DFT results

| Compound | Space group | Theory | Result | measured |
|---|---|---|---|---|
| rhombohedral KMgVO4 | R-3 | r2SCAN | K 3p orbital occupancy per atom 6.0; occupied K 3p band center relative to the valence band maximum -11.25 eV; V 3d orbital occupancy per atom 2.9; occupied V 3d band center relative to the valence band maximum -2.70 eV; O 2p orbital occupancy per atom 5.0; occupied O 2p band center relative to the valence band maximum -1.67 eV | - |
| trigonal Mn2IrTe6 | P-31m | r2SCAN+rVV10 | Mn 3d PDOS at E_F (states/eV/Mn atom) 0.11; Ir 5d PDOS at E_F (states/eV/Ir atom) 0.17; Te 5s PDOS at E_F (states/eV/Te atom) 0.005; Te 5p PDOS at E_F (states/eV/Te atom) 0.32 | - |
| rhombohedral Na3EuBr6 | R3 | r2SCAN+rVV10 | net spin moment 0.60 μ_B/atom | - |
| hexagonal RbBaSb | P6_3/mmc | r2SCAN+rVV10 shifted to the HSE06 gap | n_⊥c (λ = 589 nm) 3.40; refractive index for 589 nm light polarised parallel to the c-axis 3.36 | - |
| tetragonal BaLa2CuS5 | I4/mcm | r2SCAN | formation energy per atom -2.00 eV/atom | - |
| orthorhombic BaCa2ZnO4 | Cmcm | HSE06 | theoretical E_g (direct) 4.82 eV; theoretical E_g^SOC 4.71 eV | - |
| monoclinic BiSe2 | C2/m | r2SCAN shifted to the HSE06 gap + SOC | refractive index (589 nm, 8° from c) 3.64; n_b(589 nm) 3.48; refractive index at 589 nm nearly normal to the bc plane 4.57 | - |
| monoclinic La8IrPd2 | C2/m | r2SCAN | elastic modulus c46 -2.3 GPa | - |
| Mn3Si | Pmm2 | r2SCAN | maximum spin moment within an atomic sphere 3.35 μ_B | Mn3Si (Fm-3m): ordered moment = 0.19 μB (single crystal, for Mn, single-crystal neutron diffraction) |
| rhombohedral Y8Sn3Te4S | R-3m | r2SCAN+rVV10 | volume-normalized absorption cross section of a small nanosphere in water (400–700 nm) 16 μm²/μm³; volume-normalized absorption cross section of a small nanosphere in water (700–1350 nm) 7.4 μm²/μm³ | - |
| triclinic LiTcO4 | P-1 | r2SCAN | mean atoms-in-molecules (AIM) basin volume for Li 3.2 Å3; mean atoms-in-molecules (AIM) basin volume for Tc 11.0 Å3; mean atoms-in-molecules (AIM) basin volume for O 17.3 Å3 | - |
| tetragonal BaSrNi4V4O16 | I-4c2 | r2SCAN+U | net spin moment 0.00 μ_B/atom | - |